crystal, symmetry, case, functional, volume [Å³ per atom], expt.
barium bismuth indium oxide (BaBi₂In₂O₇), R32, -, PBEsol, 20.8, -
Pb₄Fe₃O₈Br, P4/mmm, at a pressure of 3 GPa, BEEF-vdW, 14.9, -
strontium scandium gold oxide (Sr₂ScAuO₆), Fm3̄m, at a pressure of 3 GPa, PBEsol, 12.5, -
lanthanum titanium bismuth oxide (LaTi₂BiO₆), I4mm, -, PET-OMat-S (machine-learned potential), 16.0, -
HfAlGe, Cmcm, +0.75% biaxial strain in the (001) plane, PBEsol, 17.6, -
Zr₆CuSn intermetallic, Pm3̄, -, OFR2, 20.7, -
Cu₄PtAl₅ intermetallic, P4/mmm, -, r2SCAN, 13.3, -
hafnium zirconium oxide (HfZr₃O₈), P4̄m2, -, r2SCAN, 11.2, -
PdNiIn2Bi, P3m1, -, r2SCAN, 20.7, -
TaRhCoHg intermetallic, I4̄m2, -, BEEF-vdW, 15.6, -
SnGe₃C, Imm2, -, PBEsol, 18.4, -
SiC, P3m1, -, HSE06, 10.3, SiC (R3m): volume 10.36 Å³/atom (diffraction)